{"compound": "CaCu2O2", "space_group": "I41/amd", "method": "GGA-PBE", "computed band gap [eV]": 1.51}
{"compound": "tetragonal LaAgTi2O6", "space_group": "P4/mmm", "method": "GGA-PBEsol", "computed band gap [eV]": 1.82}
{"compound": "InP", "system": "(001) in-plane biaxial strain of -1%", "method": "GGA-PBE", "computed band gap [eV]": 0.70, "experiment": "unstrained InP (sphalerite, F-43m): band gap 1.35 eV (at Γ)"}
{"compound": "CsCl-type TlBr", "space_group": "Pm-3m", "system": "in the TlI lattice", "method": "PBE0", "computed band gap [eV]": 3.46, "experiment": "unstrained TlBr (Pm-3m): band gap 2.63 eV (single crystal, luminescence excitation spectra)"}
{"compound": "TeMoO6", "space_group": "Cmcm", "method": "HSE06@PBE", "remark": "doubtful: the step to a band edge, which was taken from another method's bands, may not hold here", "computed band gap [eV]": 1.71}
{"compound": "GeSi5", "space_group": "P3m1", "system": "-1% biaxial strain in the (0001) plane", "method": "HSE06@PBE", "computed band gap [eV]": 0.92}
{"compound": "cuprite Cu2O", "method": "PW91", "computed band gap [eV]": 0.49, "experiment": "band gap 2.0 eV (cuprite)"}
{"compound": "tetragonal TlInTe2", "space_group": "I4/mcm", "method": "GGA-PBEsol", "computed band gap [eV]": 0.15, "experiment": "band gap 0.86 eV (indirect)"}
{"compound": "trigonal BaMg2Bi2", "space_group": "P-3m1", "system": "ε_biax = +3% in the (0001) plane, all other strains zero", "method": "PBE0", "computed band gap [eV]": 1.38}
{"compound": "monoclinic Ag2Cu3InSn2", "space_group": "Pm", "system": "(100) in-plane biaxial strain of +2%", "method": "vdW-DF-cx", "computed band gap [eV]": 0.00}
{"compound": "Zr3Bi", "space_group": "P63/mmc", "method": "GGA-PBEsol", "computed band gap [eV]": 0.00, "experiment": "Zr3Bi (A15, Pm-3n): band gap 0 eV (a metal, no gap)"}
{"compound": "PbCdTe2", "space_group": "P3m1", "system": "at 0.5 GPa", "method": "HSE", "computed band gap [eV]": 0.95}
{"compound": "orthorhombic CoB", "space_group": "Pnma", "system": "-1.2% axial strain in the [100] direction", "method": "DFT-LDA", "computed band gap [eV]": 0.00, "experiment": "unstrained CoB (Pnma): band gap 0 eV (a metal, no gap)"}
{"compound": "hexagonal ordered Ta0.5Nb0.5N", "space_group": "P-6m2", "system": "ε_biax = +3.6% in the (10-10) plane, all other strains zero", "method": "PBEsol+SOC", "computed band gap [eV]": 0.00}
{"compound": "hexagonal ordered Sn1.5Ge0.5C", "space_group": "P63mc", "system": "ε_biax = -2.25% in the (0001) plane, all other strains zero", "method": "optB88-vdW", "computed band gap [eV]": 0.00}
{"compound": "orthorhombic MnFe4Co3", "space_group": "Cmm2", "system": "(001) in-plane biaxial strain of -1.5%", "method": "GGA-PBE", "computed band gap [eV]": 0.00}
{"compound": "tetragonal ordered W0.5Mo0.5O3", "space_group": "I4/mmm", "system": "(100) in-plane biaxial strain of -1.5%", "method": "DFT-LDA", "remark": "doubtful: the gap is so narrow that the bands may be crossed or inverted", "computed band gap [eV]": 0.04}
{"compound": "Ba2RuNbO6", "space_group": "P4/mmm", "method": "LDA (VWN)", "computed band gap [eV]": 0.00}
{"compound": "SnSi4C3Ge2", "space_group": "P3m1", "system": "at 5 GPa", "method": "RPBE", "computed band gap [eV]": 0.00}
{"compound": "In3GaTe4", "space_group": "P3m1", "method": "PBE0@PBE", "computed band gap [eV]": 1.25}
{"compound": "rhombohedral InGa2AlO6", "space_group": "R3", "system": "(0001) in-plane biaxial strain of +1.2%", "method": "GGA-PBEsol", "computed band gap [eV]": 2.43}
{"compound": "orthorhombic ZrCr3N4", "space_group": "Cmmm", "system": "under an applied pressure of 3 GPa", "method": "r²SCAN", "computed band gap [eV]": 0.00}
{"compound": "orthorhombic Nb4CN3", "space_group": "Pmm2", "method": "GGA-PBE", "computed band gap [eV]": 0.00}
{"compound": "TlCaBr3", "space_group": "Pm-3m", "system": "on the lattice of CsCaBr3", "method": "GW (G0W0 from LDA)", "computed band gap [eV]": 5.10}
{"compound": "rhombohedral InVC2", "space_group": "R3m", "method": "rSCAN", "computed band gap [eV]": 0.69}
{"compound": "tetragonal ordered PbS0.25Se0.75", "space_group": "P4/mmm", "system": "-3% axial strain in the [001] direction", "method": "HSE", "computed band gap [eV]": 0.40}
{"compound": "LiInBr2I2", "space_group": "P2/m", "method": "GW (G0W0 from PBE)", "computed band gap [eV]": 2.71}
{"compound": "trigonal ordered Ge0.25Si0.75O2", "space_group": "P3", "system": "-1.5% axial strain in the [1-100] direction", "method": "HSE06@PBE", "computed band gap [eV]": 6.66}
{"compound": "orthorhombic TiSiO4", "space_group": "Cmmm", "method": "HSEsol", "computed band gap [eV]": 2.63}
{"compound": "In2SeS", "space_group": "Pmn21", "system": "-1.6% biaxial strain in the (001) plane", "method": "PBE+D3", "computed band gap [eV]": 1.06}
{"compound": "orthorhombic Pb3HfTi2O9", "space_group": "Cmmm", "method": "RPBE", "computed band gap [eV]": 2.15}
{"compound": "W2MoS6", "system": "2D slab", "method": "HSE", "computed band gap [eV]": 2.48}